SnS (Pnma): calculated and measured properties

Young's modulus: calculated: PET-MAD-S 1.6 (machine-learned potential) 39.88 GPa; LDA 65.54 GPa; GGA-PBEsol 60.86 GPa | measured: 39.6 GPa (ultrasonic pulse echo)
Longitudinal speed of sound: calculated: PET-MAD-S 1.6 (machine-learned potential) 3.09 km/s; GGA-PBEsol 3.656 km/s; LDA 3.783 km/s | measured: 3715 m/s, or 3.715 km/s (ultrasonic pulse echo)
Electronic dielectric constant: calculated: r²SCAN 14.49; r2SCAN with independent particles and G0W0's gap 14.22 | measured: 19 (single crystal, along b, 300 K, oscillator fit to polarised far-infrared reflectivity); 14 (single crystal, along c, 300 K, oscillator fit to polarised far-infrared reflectivity)
Poisson's ratio: calculated: GGA-PBEsol 0.236; LDA 0.244; PET-MAD-S 1.6 (machine-learned potential) 0.242 | measured: 0.251 (polycrystal, 97% dense, ultrasonic longitudinal and transverse speeds); 0.37 (ultrasonic pulse echo)
Hole mobility at 300 K: calculated: PBEsol on HSE06 bands + spin-orbit coupling 264 cm²/(V s) | measured: 90 cm²/(V s) (orthorhombic, distorted NaCl, 300 K); 7.32 cm²/(V s) (polycrystal, 9e+14 carriers per cm³, 295 K, Hall mobility, van der Pauw Hall effect)
Bulk modulus: calculated: GGA-PBEsol 38.47 GPa; LDA 42.64 GPa; PET-MAD-S 1.6 (machine-learned potential) 25.8 GPa | measured: 36.6 GPa (synchrotron powder XRD under pressure)